Computed values

We ran DFT (LDA) on monoclinic BiIn2SbSe4 in P2/m (remark: without LO-TO splitting) and found that its highest Γ-point phonon frequency is 139 cm^-1.
When tetragonal HfCaN2 in I41/amd is calculated with PET-OMat-S (machine-learned potential) (remark: without LO-TO splitting), the highest Γ-point phonon frequency is 533 cm^-1.
We ran DFT-HSE06 on Lu2CrO6 in I-42m (on the lattice of Lu2MoO6) (remark: without LO-TO splitting) and found that its highest Γ-point phonon frequency is 975 cm^-1.
When tetragonal Pb5SSe3Te in I4mm (uniaxially strained by -2.25% along [001]) is calculated with PET-OMat-S (machine-learned potential) (remark: without LO-TO splitting), the highest Γ-point phonon frequency is 190 cm^-1.
We ran GFN1-xTB (tight binding) on rhombohedral B2NAs in R3m (remark: without LO-TO splitting) and found that its highest Γ-point phonon frequency is 1019 cm^-1.
When rhombohedral Bi2Zr3 in R-3m (fixed Ti3Bi2 cell) is calculated with DFT-r2SCAN (remark: without LO-TO splitting), the highest Γ-point phonon frequency is 287 cm^-1.
When coloradoite (mercury telluride) ((001)-plane biaxial strain: -4.5%) is calculated with DFT (LDA) (remark: without LO-TO splitting), the highest Γ-point phonon frequency is 133 cm^-1. Experimentally, HgTe (zinc blende, F-43m) has a highest zone-centre phonon of 116 cm⁻¹ (film, 1.5 K, resonant Raman scattering).
When SrCa3Zn6Ga2 in R3m is calculated with DFT-PBEsol (remark: without LO-TO splitting), the highest Γ-point phonon frequency is 197 cm^-1.
When tetragonal PtRhMo2 in P4/mmm is calculated with DFT-PBEsol (remark: without LO-TO splitting), the highest Γ-point phonon frequency is 211 cm^-1.
We ran r²SCAN+D3(BJ) on Bi2Te3-type indium(III) telluride (uniaxially strained by +1.2% along [0001]) (remark: without LO-TO splitting) and found that its highest Γ-point phonon frequency is 157 cm^-1.
When monoclinic Al2TeS4 in C2/m (fixed Ga2TeS4 cell) is calculated with HSE06+D3 (remark: without LO-TO splitting), the highest Γ-point phonon frequency is 552 cm^-1.
When hexagonal Cr3Ta4 in P6/mmm (uniaxially strained by +2.4% along [0001]) is calculated with DFT-r2SCAN (remark: without LO-TO splitting), the highest Γ-point phonon frequency is 307 cm^-1.